Formula  Space group  System  Theory  Remark  Result  lab value
Ru2Br3I3  #38  (100) in-plane biaxial strain of +1.2%  PBE+D3(BJ)  -  maximum first-shell Ru–neighbour separation r_max 2.984 Å; out-of-plane strain normal to (100) -0.276 %  -
CsKAu2  #123  -  r2SCAN meta-GGA  -  computed minimum direct band gap 1.678 eV  -
Al4PAs2Sb  #8  -  DFT (PBEsol)  -  lowest zone-center optical phonon frequency (negative if imaginary) 59.16 1/cm  -
NaBaIn2GaP4  #111  -4.5% [001] uniaxial strain  DFT (PBE)  -  strain-induced change in total energy 5.976 meV atom⁻¹; uniaxial stress (tension positive) -1.435 GPa  -
In2SbBi  #99  under biaxial strain of +2.4% in the (110) plane, other dimensions fixed  PBE+D3(BJ)  -  computed electronic band gap 0.00 eV  -
LaNi2  P6/mmm  -  CHGNet 0.3.0 (machine-learned potential)  -  lowest zone-center optical phonon frequency (negative if imaginary) 84.78 1/cm  -
MgZnGe2O6  #146  under biaxial strain of +2% in the (0001) plane, other dimensions fixed  DFT (PBEsol)  -  strain-induced change in total energy 10.88 meV atom⁻¹; ⟨σ_∥⟩ (tension positive) 9.075 GPa  -
Sn2S3Se  #6  (100) in-plane biaxial strain of +1%  PBE+D3(BJ)  doubtful  effective mass of electrons 0.35 m_e  -
NiAl  R-3m  +1.6% biaxial strain in the (0001) plane  DFT-LDA  -  lowest zone-center optical phonon frequency (negative if imaginary) 204.3 1/cm  -
InGaPSb  R3m  -  DFT (PBE)  -  volume per atom 28.7 A^3/atom  -
MgSc6HfO12  #5  (001) in-plane biaxial strain of -1.5%  DFT-LDA  -  computed minimum direct band gap 3.855 eV  -
TiCoSi  Pnma  +3.6% shear strain between [100] and [010]  DFT (PBEsol)  -  average nearest-neighbor distance ⟨d_NN⟩ 2.351 Å; shortest center-to-vertex distance in the Co coordination polyhedron 2.253 Å; maximum first-shell Co–neighbour separation r_max 2.321 Å  -
In2S  #224  -  r2SCAN meta-GGA  -  volume per atom 44.8 A^3/atom  -
HfWO5  #31  -1.5% [100] uniaxial strain  SevenNet-0+D3(BJ) (machine-learned potential)  -  volume per atom 14.4 A^3/atom  -
Na2H6SnSe6  -  2D sheet  PBE+D3(BJ)  -  effective mass of electrons 0.68 m_e  -
B4AsN3  P-43m  -  r2SCAN0  -  computed electronic band gap 2.44 eV  -
WMo2GeSi5  #8  -  DFT (PBEsol)  -  N(E) within ~0.2 eV of E_F 0.097 states/eV per atom  -
rutile GeO2  -  at 6 GPa  TPSS  without LO-TO splitting  top zone-centre optical mode 854 1/cm  GeO2 (rutile, P42/mnm) at ambient pressure: highest zone-centre phonon = 870 cm⁻¹ (single crystal, nonpolarized backscattering Raman)
ScSbO3  R3m  -  MACE-MPA-0 (machine-learned potential)  -  bulk modulus B_0 84 GPa  -
Sn5Si6  #15  at 6 GPa  DFT (PBE)  -  N(E) within ~0.4 eV of E_F 0.448 states/eV per atom  -
BaSnO2  #99  -  rev-vdW-DF2  -  elastic stiffness constant C33 46.46 GPa; elastic stiffness constant C44 35.63 GPa; Hill-averaged Poisson ratio 0.301  -
Li2TaNbO6  #146  (0001) in-plane biaxial strain of +1.6%  DFT-LDA  -  strain-induced change in total energy 3.407 meV atom⁻¹; ⟨σ_∥⟩ (tension positive) 3.712 GPa  -
rutile WO2  P42/mnm  -  DFT (PBEsol)  -  volume per atom 11.0 A^3/atom  WO2 (P21/c): volume = 11.09 Å³/atom (diffraction)
ZrMnC  #119  -  DFT (PBE)  doubtful: it includes the strain energy of another functional's geometry  enthalpy of formation -0.12 eV/atom  -